{"compound": "AgPd3Ni", "space_group": "C2/c", "method": "r2SCAN meta-GGA", "average volume per atom [Å^3/atom]": 14.7}
{"compound": "In2AgLa", "space_group": "R3m", "method": "MS0", "average volume per atom [Å^3/atom]": 24.7}
{"compound": "TlKS", "space_group": "P2_1/m", "method": "PET-OMat-S+D3(BJ) (machine-learned potential)", "average volume per atom [Å^3/atom]": 30.9}
{"compound": "RuNbTa2", "space_group": "Fm-3m", "method": "rMS-RPBEl", "average volume per atom [Å^3/atom]": 16.5}
{"compound": "C54 TiSi2", "space_group": "Fddd", "system": "-1.2% uniaxial strain along [100]", "method": "HSEsol", "average volume per atom [Å^3/atom]": 13.5, "observed": "unstrained TiSi2 (Fddd): volume = 14.14 Å³/atom (diffraction)"}
{"compound": "Sn3Zn", "space_group": "I4/mmm", "method": "DFT (PBEsol)", "average volume per atom [Å^3/atom]": 23.8}
{"compound": "InTl3K2I6", "space_group": "C2", "method": "DFT (PBEsol)", "average volume per atom [Å^3/atom]": 41.4}
{"compound": "La2SbTe", "space_group": "R-3m", "method": "HSE06 hybrid DFT", "average volume per atom [Å^3/atom]": 34.3}
{"compound": "AlYSi", "space_group": "P4/nmm", "method": "rev-vdW-DF2", "average volume per atom [Å^3/atom]": 19.4, "observed": "AlYSi (Cmcm): volume = 19.57 Å³/atom (diffraction)"}
{"compound": "InAlN2", "space_group": "R-3m", "system": "at 10 GPa", "method": "SCAN", "average volume per atom [Å^3/atom]": 10.0}
{"compound": "Ag4Nb", "space_group": "I4/m", "method": "HSE06 hybrid DFT", "average volume per atom [Å^3/atom]": 17.4}
{"compound": "Sn2TiTaC4", "space_group": "P3m1", "method": "r2SCAN meta-GGA", "average volume per atom [Å^3/atom]": 14.9}
{"compound": "CuAlSe2", "space_group": "P3m1", "method": "r2SCAN meta-GGA", "average volume per atom [Å^3/atom]": 21.9, "observed": "CuAlSe2 (I-42d): volume = 21.54 Å³/atom (diffraction)"}
{"compound": "ordered Zr2Ge0.5Si0.5", "space_group": "I422", "system": "-1.5% biaxial strain in the (100) plane", "method": "r2SCAN+rVV10", "average volume per atom [Å^3/atom]": 19.2}
{"compound": "TaAlSn", "space_group": "Imma", "method": "PET-OMat-S (machine-learned potential)", "average volume per atom [Å^3/atom]": 23.1}
{"compound": "ordered MoSi0.5Ge0.5", "space_group": "Pmmm", "method": "DFT (PBEsol)", "average volume per atom [Å^3/atom]": 14.7}
{"compound": "CuNiIr", "space_group": "I4mm", "system": "at 2.5 GPa", "method": "r2SCAN meta-GGA", "average volume per atom [Å^3/atom]": 12.1}
{"compound": "AlIn5P4Sb2", "space_group": "P3m1", "method": "r2SCAN meta-GGA", "average volume per atom [Å^3/atom]": 27.8}
{"compound": "YCsO2", "space_group": "R-3m", "method": "DFT-LDA", "average volume per atom [Å^3/atom]": 17.4}
{"compound": "BiAgOTe", "space_group": "Cmme", "system": "at 1.5 GPa", "method": "DFT (PBEsol)", "average volume per atom [Å^3/atom]": 20.9}
{"compound": "Zr2N2Se", "space_group": "P6_3/mmc", "system": "+0.5% biaxial strain in the (0001) plane", "method": "HISS", "average volume per atom [Å^3/atom]": 15.1}
{"compound": "RhKSe2", "space_group": "P-3m1", "method": "MACE-MPA-0 (machine-learned potential)", "average volume per atom [Å^3/atom]": 24.2}
{"compound": "zircon-type VScO4", "method": "r2SCAN meta-GGA", "average volume per atom [Å^3/atom]": 11.8, "observed": "volume = 11.79 Å³/atom (296 K, diffraction)"}
{"compound": "PbSr4Te5", "space_group": "I4/m", "method": "MACE-MPA-0 (machine-learned potential)", "average volume per atom [Å^3/atom]": 37.4}
{"compound": "ordered AlP0.875As0.125", "space_group": "F-43m", "method": "DFT (PBEsol)", "average volume per atom [Å^3/atom]": 20.7}
{"compound": "InO", "space_group": "I4/mmm", "method": "MACE-MPA-0 (machine-learned potential)", "average volume per atom [Å^3/atom]": 19.0}
{"compound": "AgIn2PSe2", "space_group": "I-4m2", "method": "WC", "average volume per atom [Å^3/atom]": 26.7}
{"compound": "Pb3Au6Nb2Ta", "space_group": "Cmmm", "method": "HSEsol", "average volume per atom [Å^3/atom]": 19.6}
{"compound": "Co3NiCu2In2", "space_group": "Fmmm", "method": "PET-OMat-S (machine-learned potential)", "average volume per atom [Å^3/atom]": 13.4}
{"compound": "LuMgPO", "space_group": "R-3m", "method": "DFT (PBEsol)", "average volume per atom [Å^3/atom]": 16.7}
{"compound": "In4BSb5", "space_group": "R3m", "method": "DFT (PBEsol)", "average volume per atom [Å^3/atom]": 31.2}
{"compound": "ordered Ba0.5Sr0.5O2", "space_group": "Pmmm", "system": "1 + 1 superlattice", "method": "mBEEF", "average volume per atom [Å^3/atom]": 17.3}